DFT results

Crystal  Space group  Case  Method  Remark  Result  expt.
ZrSe2  R-3m  sheet, 2 layers  TASK  -  valence band maximum below the vacuum level 6.06 eV  ZrSe2 (P-3m1): ionisation energy 6.12 eV (single crystal, (001) face, photoemission)
Rh2Si  Pnma  -  PBEsol  -  volume 12.9 Å³/atom  -
VNi  P4/nmm  Co-for-Ni substitution (Co$_\text{Ni}$), 1-in-16 replacement  rMS-RPBEl  doubtful: it includes the strain energy of another functional's geometry  substitution energy 0.17 eV  -
Cd4ZnTe5  I-4  -  PBEsol  -  Debye temperature from elastic wave velocities 171.3 K  -
Cs$_3$PdH$_5$  P4/mbm  neutral Pd vacancy (V$_\text{Pd}$), 36-atom simulation cell  r²SCAN  -  net spin magnetization integrated over the cell 0.000 μ_B; maximum atom-resolved spin moment 0.000 μ_B  -
Pb$_3$Zr$_2$SnO$_9$  Cm  -  r²SCAN  -  density 8.180 g/cm³; mean nearest-neighbour (NN) spacing 2.116 Å; lattice parameter a 10.27 Å; unit-cell edge length b 5.860 Å; c-axis lattice parameter 7.196 Å; interaxial angle β in the conventional cell 90.60 degrees  -
Ca$_3$CuIn$_3$Si$_2$  P$\bar{6}$2m  -  HSE03  -  density of states within about 0.2 eV of the Fermi energy 0.214 states/eV per atom  -
MgSO$_4$(100) surface  I$\bar{4}$  10.4 Å thin film  HSEsol  -  calculated VBM–CBM gap 6.67 eV  -